Simulation summary

SevenNet-l3i5 (machine-learned potential) run on Na2TlPO4 [I-42m] finished: E_form = -1.96 eV per atom
PET-MAD-S 1.6 (machine-learned potential) run on Cu2ZnGeSTe3 [Amm2] finished: E_form = -0.27 eV per atom
HSE06 run on HMnOI [Pmc21], -2% (010) biaxial strain finished: computed band-gap energy = 2.25 eV
r2SCAN+rVV10 run on CdBe3Se2Te2 [R3m] (remark: doubtful: it includes the strain energy of another functional's geometry) finished: E_form = -0.60 eV per atom
PET-OMat-S (machine-learned potential) run on CaCuBi [Pnma] finished: Hill-averaged shear modulus GH = 22.67 GPa, Young's modulus (Voigt–Reuss–Hill average) = 58.75 GPa, energy relative to the P63/mmc phase = -2.34 meV per atom, ν_VRH = 0.296, longitudinal acoustic velocity (polycrystalline average) = 3.317 km/s, polycrystalline shear wave velocity = 1.786 km/s
MS-B86bl run on Pb3CdS4 [P4/mmm] finished: electron effective mass m* = 0.33 mₑ
PBEsol+U run on Gd2AgZn [P4/mmm], -1% (001) biaxial strain finished: magnetic moment = 3.73 μB/atom
r²SCAN run on Sr2UZnO6 [Fm-3m] finished: E_form = -2.97 eV per atom
r2SCAN+rVV10 run on Mg2MnIBr5 [Cm], ferromagnetic (110) sheets with alternating magnetization finished: magnetic moment = 0.00 μB/atom
r²SCAN run on MoO3 [P-421m] finished: optical absorption threshold at 10 per micron = 2.896 eV, 589 nm reflectivity = 21.23 %, index of refraction at 589 nm = 2.709, Im(ñ) at 589 nm = 0.015, index of refraction at 193 nm = 1.745, Im(ñ) at 193 nm = 0.913; vs experiment: MoO3 (Pnma): refractive index 2.3
TPSS run on YRhH6 [R-3m] finished: cell volume per atom = 8.1 Å^3/atom
PBEsol run on VPdAu [Pmmm] finished: cell volume per atom = 14.6 Å^3/atom
r2SCAN+rVV10 run on Pt5ZnAl2 [Cmmm] (remark: doubtful: it includes the strain energy of another functional's geometry) finished: E_form = -0.83 eV per atom
PBEsol run on SnSe [P-6m2] finished: density of states N(E) averaged over approximately EF ± 0.2 eV = 0.323 states/eV per atom, mean magnitude of the group velocity on the Fermi surface = 6.805 10⁵ m/s, Hill-averaged shear modulus GH = 14.10 GPa, Young's modulus (Voigt–Reuss–Hill average) = 38.52 GPa, second-order elastic constant C11 = 48.97 GPa, second-order elastic constant C12 = 34.80 GPa; vs experiment: SnSe (α, Pnma): shear modulus 16 GPa, Young's modulus 39 GPa
r²SCAN run on zinc blende ZnPo finished: E_form = -0.32 eV per atom
HSE06 run on chalcopyrite CdSiAs2, at 1 GPa finished: computed Eg^dir = 1.583 eV; vs experiment: CdSiAs2 (I-42d) at ambient pressure: band gap 1.6 eV
TPSS run on Bi2Ir2O7 pyrochlore finished: density of states N(E) averaged over approximately EF ± 0.4 eV = 0.348 states/eV per atom
r²SCAN run on Cd6S2SeTe3 [P3m1] finished: direction-averaged hole mass mh (harmonic mean) = 0.248 mₑ
PBEsol run on AgCu2PSe4 [P-42m] (remark: without LO-TO splitting) finished: top zone-centre optical mode = 409 cm-1
OFR2 run on Ti6C5S [C2/m] finished: density of states N(E) averaged over approximately EF ± 0.4 eV = 0.304 states/eV per atom
GAM run on cubic perovskite SrSiO3 finished: E_form = -2.30 eV per atom; vs experiment: SrSiO3 (C2/c): formation enthalpy -1633.9 kJ/mol (298 K)
PET-OMat-S (machine-learned potential) run on CaScPd2As2 [P-3m1] finished: min. optical phonon freq. at Γ (imag. as negative) = -62.27 cm-1
r²SCAN run on YSc2AlN4 [Cm] finished: density = 4.675 g/cm^3, nearest-neighbor distance averaged over all atoms = 2.141 Å, length of lattice vector a = 10.52 Å, unit cell dimension b = 3.163 Å, c lattice constant = 5.651 Å, angle between the a and c axes of the conventional cell = 98.40 °
PBEsol run on rock-salt TaC [Fm-3m], -1.6% biaxial strain in the (001) plane finished: min. optical phonon freq. at Γ (imag. as negative) = 541.5 cm-1
r²SCAN run on Sr2FeNbO6 [Fm-3m] finished: largest on-site spin moment = 4.130 μB
r²SCAN run on Pb2ZrTiN4 [P4mm] finished: cell volume per atom = 15.4 Å^3/atom
SevenNet-l3i5+D3(BJ) (machine-learned potential) run on Cd3Be2Se4Te [Imm2] finished: E_form = -0.54 eV per atom
GLLB-SC run on AgHF2 [P63/mmc], +1.6% (0001) biaxial strain (remark: doubtful: the differences between the cells may be largely numerical noise or rounding) finished: electron effective mass m* = 0.68 mₑ
PET-OMat-S (machine-learned potential) run on Ni3Au2Ga [Cmmm] (remark: without LO-TO splitting) finished: top zone-centre optical mode = 226 cm-1
PBEsol run on Mn4CuGaC2 [P-6m2] finished: density of states N(E) averaged over approximately EF ± 0.2 eV = 0.537 states/eV per atom, DOS spin polarization near EF = -15.00 %, largest on-site spin moment = 2.242 μB
r²SCAN run on AuCuPdSn [Ama2] finished: density = 12.28 g/cm^3, nearest-neighbor distance averaged over all atoms = 2.693 Å, length of lattice vector a = 4.604 Å, unit cell dimension b = 9.937 Å, c lattice constant = 5.740 Å, average Pd-site bond length (12 nearest neighbors) = 2.860 Å
HSE06 run on CaZrTeO6 [P312] finished: cell volume per atom = 13.7 Å^3/atom